[PBE] CuAu-type GaInAs₂, +1.5% biaxial strain parallel to (001), zero out-of-plane strain: strain energy = 4.094 meV atom⁻¹, half-trace of the in-plane stress tensor (compression negative) = 1.725 GPa
[PET-MAD-S 1.6 (machine-learned potential)] tantalum diarsenide (I4/mmm) (remark: without LO-TO splitting): highest Γ-point phonon frequency = 216 cm^-1 [expt.: TaAs2 (C2/m): highest zone-centre phonon = 286 cm⁻¹ (by Raman scattering, on a single crystal)]
[PET-OMat-S+D3(BJ) (machine-learned potential)] tetragonal lead titanate, uniaxially strained by -0.8% along [110] (remark: without LO-TO splitting): highest Γ-point phonon frequency = 688 cm^-1 [expt.: unstrained PbTiO3 (tetragonal perovskite, P4mm): highest zone-centre phonon = 626.8 cm⁻¹ (ceramic, 300 K, unpolarised Raman)]
[r2SCAN] Ge₇S₃Se₄ (R3m), ordered, space group R3m, 14% unlike pairs (remark: doubtful: it includes the strain energy of another functional's geometry): E_rel (reference: R3m ordering, 29% unlike pairs) = 0.093 meV atom⁻¹
[MACE-MPA-0 (machine-learned potential)] Al₂GaInO₆ (R3): bulk modulus B = 192 GPa
[PBE+D3] gallium nitride, +3% (112̄0) biaxial strain: volume per atom = 12.2 Å^3/atom [expt.: unstrained GaN (P63mc): volume = 11.52 Å³/atom (diffraction)]
[PBEsol] rocksalt lead telluride (Fm3̄m): calculated density = 8.322 g cm⁻³, average nearest-neighbor distance = 3.220 Å, length of lattice vector a = 6.441 Å, mean bond length between the Pb site and its 6 nearest neighbours = 3.220 Å [expt.: density = 8.2 g/cm³ (altaite, specific gravity), a = 6.462 Å (298 K)]
[MACE-MPA-0 (machine-learned potential)] ZnCd₂MgO₄ (Pm) (remark: without LO-TO splitting): highest Γ-point phonon frequency = 514 cm^-1